First-principles data

With PBEsol, we obtain for CuPt-type InAlP2 an atomic volume of 22.8 Å³/atom. Calculations on Ta2CP in P4/mmm with LDA yield an atomic volume of 13.2 Å³/atom. With r2SCAN+D3(BJ), we obtain for cubic BAs in F-43m an atomic volume of 13.5 Å³/atom. Experimentally, BAs (F-43m) has a volume of 13.63 Å³/atom (diffraction). With PBE+D3(BJ), we obtain for InGaSeTe in P3m1 an atomic volume of 29.6 Å³/atom.